{"formula": "BiGeTe3", "sg": "R-3", "xc": "MACE-MPA-0+D3(BJ) (machine-learned potential)", "cell volume per atom [Å³/atom]": 32.2}
{"formula": "CuPd2Pt2", "sg": "Cmcm", "xc": "r2SCAN", "cell volume per atom [Å³/atom]": 14.4}
{"formula": "AlCl4F4K2Sc", "sg": "I4/mmm", "xc": "PBEsol", "cell volume per atom [Å³/atom]": 20.0}
{"formula": "CrMn3V2", "sg": "R-3m", "xc": "HSE12s", "cell volume per atom [Å³/atom]": 11.4}
{"formula": "TiZrS2Se2", "sg": "P-3m1", "xc": "vdW-DF-cx", "cell volume per atom [Å³/atom]": 21.2}
{"formula": "F6ReSr", "sg": "R-3m", "xc": "PBEsol", "cell volume per atom [Å³/atom]": 13.5}
{"formula": "MgSiO3", "sg": "P21/c", "case": "+1% biaxial strain in the (100) plane", "xc": "r2SCAN", "cell volume per atom [Å³/atom]": 10.6, "observed": "unstrained MgSiO3 (Pbca): volume 10.42 Å³/atom (diffraction)"}
{"formula": "C4H3N3", "sg": "Pc", "case": "under 6 GPa pressure", "xc": "r²SCAN+D3(BJ)", "cell volume per atom [Å³/atom]": 8.3, "observed": "C4H3N3 (Pc) at ambient pressure: volume 10.74 Å³/atom (158 K, diffraction)"}
{"formula": "Zr2CoNiSi2", "sg": "C2/m", "xc": "r2SCAN", "cell volume per atom [Å³/atom]": 14.7}
{"formula": "AuPd3Ti4", "sg": "Pm", "xc": "MACE-MPA-0 (machine-learned potential)", "cell volume per atom [Å³/atom]": 16.1}
{"formula": "Fe6In2N", "sg": "Fm-3m", "xc": "MACE-MPA-0 (machine-learned potential)", "cell volume per atom [Å³/atom]": 12.5}
{"formula": "Fe7Ni", "sg": "Pmmm", "xc": "PBEsol", "cell volume per atom [Å³/atom]": 11.0}
{"formula": "ScIn2GaN4", "sg": "Cmmm", "xc": "HSE06", "cell volume per atom [Å³/atom]": 11.5}
{"formula": "Cu2NiTaTi", "sg": "P4/nmm", "xc": "EAM (force field)", "remark": "doubtful: it relaxed to a cell whose proportions differ from the given one's by over 8%", "cell volume per atom [Å³/atom]": 14.1}
{"formula": "C9H3Cl2NO2S", "sg": "C2/c", "case": "under 1.5 GPa pressure", "xc": "r²SCAN+D4", "cell volume per atom [Å³/atom]": 11.8, "observed": "C9H3Cl2NO2S (C2/c) at ambient pressure: volume 13.11 Å³/atom (120 K, diffraction)"}
{"formula": "Cl3IO8Rb4", "sg": "Imm2", "case": "under uniaxial strain of -2% in the [010] direction", "xc": "PET-OMAD-S (machine-learned potential)", "cell volume per atom [Å³/atom]": 20.1}